DFT results

PBEsol predicts that the (001) surface of FeB (Cmcm) (8.9 Å film) has a work function Φ of 5.14 eV. When FeB (Pnma) is measured, the work function is 3.6 eV.
PBE predicts that pyrochlore La2Ti2O7 (remark: doubtful: it includes the strain energy of another functional's geometry) has a formation energy of -3.26 eV per atom.
PBEsol predicts that Ga2AsSb(11-20) (P3m1, no. 156) (6.2 Å thin film) has an ionization energy of 5.04 eV.
PET-MAD-S 1.6 (machine-learned potential) predicts that MgGeN2(11-20) (R3m, no. 160) (9.6 Å thin film) has a specific surface energy of 1.32 J/m2.
r²SCAN gives a neutral Ru vacancy defect (v_Ru) in Ru2B3 (P6_3/mmc, no. 194) (calculated in a cell of 40 atoms) a mean outward NN displacement Δr around the defect of -0.073 Å and a max. displacement of host atoms of 0.098 Å.
r²SCAN predicts that an As substitutional on Ge (As_Ge) in Si4C3Ge (Amm2, no. 38) (substitution level 1/4) has an electronic density of states near the Fermi level (within about 0.4 eV) of 0.097 states/eV per atom.
PBE gives Au2TlGa3 (Fmm2, no. 42) a volume of 20.7 A^3/atom.
PBEsol predicts that Ga5P3As2 (R3m, no. 160) has a formation energy of -0.36 eV per atom.
PBE+rVV10L predicts that AuAg(11-20) (R-3m, no. 166) (8.8 Å thin film) (remark: doubtful) has an electronic density of states near the Fermi level (within about 0.2 eV) of 0.251 states/eV per atom.
PBE predicts that Zn5Se2Te3 (R3m) has an electron band mass of 0.09 mₑ.
PBE+D3 predicts that a two-dimensional crystal of hexagonal GaTe (P6_3/mmc, no. 194) (layer number N = 1) has a computed minimum direct band gap of 1.695 eV. In experiments on GaTe (P63/mmc), the smallest direct gap is 1.45 eV (film, optical transmission).
LDA gives a neutral Ni-on-Al antisite (Ni_Al) (site 2 of 2) in Ni3Al4 (P-1, no. 2) (Al-rich environment, 35 atoms per supercell) (remark: doubtful: it includes the strain energy of another functional's geometry) an energy of formation of 2.63 eV.
PBEsol predicts that the (010) surface of In2GaAlAs4 (Cm) (6.2 Å film) has a computed minimum direct band gap of 0.591 eV.
PBEsol gives a neutral Si-on-C antisite (Si_C) (site 5 of 5) in TaSi4C5 (R3m, no. 160) (calculated in a cell of 40 atoms) an electronic density of states near the Fermi level (within about 0.4 eV) of 0.250 states/eV per atom.
r²SCAN predicts that Sr3ZrTiRuO9 (P3m1, no. 156) has a bulk elastic modulus of 181 GPa.
PBE gives a C substitutional on N (C_N) (site 3 of 3) in YSc2N3 (P-3m1, no. 164) (x_C = 5.56%) a cell length a of 3.298 Å, a length of lattice vector c of 16.12 Å, a mean distance between the dopant and its 6 nearest neighbours of 2.320 Å and a change in cell volume per atom of 0.642 %.
PBE gives GeSiO4(100) (Pmn2_1, no. 31) (5.6 Å thin film) a CBM depth below vacuum of 4.82 eV.
PBEsol predicts that Ni3Cu2(110) (I4/mmm, no. 139) (7.0 Å thin film) has an electronic density of states near the Fermi level (within about 0.2 eV) of 1.406 states/eV per atom, a spin polarisation in the vicinity of the Fermi level of -64.23 % and a largest local magnetic moment (spin contribution) of 0.640 Bohr magnetons.
r²SCAN predicts that an Au substitutional on Pt (Au_Pt) in HfPtSi2 (Pmc2_1, no. 26) ((010) biaxial strain ε_∥ = -1.2% (ordered-cell indexing), 12.5% Au) (remark: doubtful: the average over energy may be far from the value at the Fermi level itself, and can even change the other way) has an electronic density of states near the Fermi level (within about 0.4 eV) of 0.431 states/eV per atom.
PBE gives the (100) surface of MnP-type WP (Pnma) (8.6 Å film) a work function Φ of 4.94 eV.
PET-OMat-S (machine-learned potential) gives Y2AlN3 (Immm, no. 71) a bulk elastic modulus of 162 GPa.
HSE06 predicts that NbVO5(010) (Cm, no. 8) (5.6 Å thin film) has a CBM depth below vacuum of 4.46 eV.
LDA gives ZrTiO4(100) (I-4m2, no. 119) (5.9 Å thin film) (remark: doubtful: it includes the strain energy of another functional's geometry) a specific surface energy of 0.95 J/m2.
PBEsol predicts that Ba2YTaO6 (Fm-3m) has a volume of 14.9 A^3/atom.
PET-OMAD-S (machine-learned potential) predicts that HfZr3CN3 (P3m1, no. 156) has a G_VRH of 144.8 GPa, an isotropic Young's modulus in the Voigt–Reuss–Hill (VRH) scheme of 357.2 GPa, an elastic tensor component C11 of 427.7 GPa, an elastic tensor component C12 of 141.8 GPa, an elastic tensor component C13 of 98.25 GPa and an elastic tensor component C33 of 474.7 GPa.
LDA predicts that Sb4Se3Te3 (C2/m, no. 12) has a computed bandgap of 0.00 eV. Experiment gives Sb2Se1.5Te1.5 (alloy) an optical gap of 0.09 eV (optical properties).
PBE0@PBE gives RbKCl2(11-20) (R-3m, no. 166) (9.0 Å thin film) a computed bandgap of 6.35 eV.
PBE predicts that a Sn substitutional on Ga (Sn_Ga) in CuGaI4 (I-4, no. 82) (substitution level 1/5) has a net spin magnetisation per cell of 1 Bohr magnetons and a largest local magnetic moment (spin contribution) of 0.103 Bohr magnetons.
SCAN gives a neutral Ge vacancy defect (v_Ge) (14-fold site) in W2Ge3 (I4/mmm, no. 139) (calculated in a cell of 25 atoms) an electronic density of states near the Fermi level (within about 0.4 eV) of 0.551 states/eV per atom.
CHGNet 0.3.0 (machine-learned potential) predicts that PtSi2C2Sn (Imm2, no. 44) has a volume of 14.6 A^3/atom.
PBE+D3 predicts that a two-dimensional crystal of Sb2Te3 (Pnma, no. 62) (layer number N = 1) has a CBM depth below vacuum of 4.19 eV.
PBE predicts that a (110)-oriented surface of stishovite (SiO2) (P4_2/mnm, no. 136) (14.7 Å thin film) has a computed minimum direct band gap of 3.969 eV. Experimentally, bulk SiO2 (P42/mnm) has an optical gap of 8.75 eV (single crystal, 290 K, optical absorption threshold).